Simulation summary

| formula | space group | case | theory | K_0 [GPa] | experiment |
|---|---|---|---|---|---|
| NbNi2Al | Fm-3m | - | PBEsol | 199 | - |
| lithium aluminide (LiAl) | Fd-3m | same cell size and shape as LiZn | r²SCAN | 78 | - |
| YCdGe | P63/mmc | - | PBEsol | 76 | - |
| graphite (carbon) | P6_3/mmc | biaxially strained by +0.5% in the (0001) plane | rev-vdW-DF2 | 152 | unstrained C (graphite, P63/mmc): bulk modulus = 33.7 GPa (298 K, isothermal) |
| CaF2 | Fm-3m | at 16 GPa | PBE | 145 | CaF2 (Fm-3m) at ambient pressure: bulk modulus = 82.71 GPa (single crystal) |
| NbHf2C2N | P3m1 | - | PET-OMAD-S (machine-learned potential) | 253 | - |
| sodium titanium disulfide (NaTiS2) | R-3m | - | PET-OMAD-S (machine-learned potential) | 64 | - |
| AlBaSi | P-6m2 | - | PET-OMAD-S (machine-learned potential) | 47 | - |
| CaAgTeF | P4/nmm | - | PBEsol | 60 | - |
| Al3RhCo | P3m1 | - | MACE-MPA-0 (machine-learned potential) | 141 | - |
| 3C-SiC | F-43m | +2% biaxial strain in the (110) plane | PBEsol | 193 | unstrained SiC (3C, F-43m): bulk modulus = 227 GPa (Raman) |
| CdCS3 | R-3c | - | PBE | 46 | - |
| fluorite CdF2 | Fm-3m | - | PBEsol | 110 | bulk modulus = 105.4 GPa (adiabatic) |
| Ti2VC2N | I4mm | - | PBEsol | 296 | - |
| HfSc3N4 | Pm-3m | - | PBEsol | 238 | - |
| rock-salt potassium fluoride | - | - | PBEsol | 35 | bulk modulus = 32.3 GPa (single crystal, from single-crystal elastic constants) |
| rock-salt lithium hydride | - | - | PET-OMAD-S (machine-learned potential) | 37 | bulk modulus = 31.5 GPa (single crystal, 298 K, 7Li isotope, adiabatic) |
| AgMo3 | Pm-3m | - | EAM (force field) | 154 | - |
| NbAlC2 | R-3m | - | PET-OMat-S (machine-learned potential) | 235 | - |
| L21 InNi2Sc | - | - | PBEsol | 135 | - |
| columbium carbide (NbC) | P-6m2 | same cell size and shape as NbN | PBEsol | 365 | unstrained NbC (Fm-3m): bulk modulus = 300 GPa (ultrasonic) |
| AuCu3-type Sn3Y | - | - | r²SCAN | 63 | - |
| zinc-blende boron monophosphide | F-43m | - | LDA | 175 | bulk modulus = 170 GPa (zincblende) |
| fluorite-type CoSi2 | Fm-3m | - | PBEsol | 196 | CoSi2 (Fm-3m): bulk modulus = 158 GPa (298 K, 660 Å film on Si(100), from fitted C11 and C12, Brillouin scattering) |
| HfTaN | P4/nmm | - | PBEsol | 223 | - |
| zircon (ZrSiO4) | - | - | PBEsol | 221 | bulk modulus = 224.5 GPa (single crystal, isothermal) |
| zinc-blende gallium monoarsenide | F-43m | P = 4 GPa | PET-OMAD-S (machine-learned potential) | 83 | GaAs (F-43m) at ambient pressure: bulk modulus = 75.4 GPa (single crystal, 298 K, from single-crystal elastic constants) |
| Zn2CdSeTe2 | I-4m2 | - | PET-OMat-S+D3(BJ) (machine-learned potential) | 49 | - |
| Ru3NbAl2 | P4/mmm | - | PET-OMAD-S (machine-learned potential) | 214 | - |
| Al2MoHf3N2 | P3m1 | - | MACE-MPA-0 (machine-learned potential) | 153 | - |
| CaMgS2 | P4/mmm | - | PET-OMAD-S (machine-learned potential) | 67 | - |
| Li2MgO2 | P-3m1 | - | PBE+D4 | 111 | - |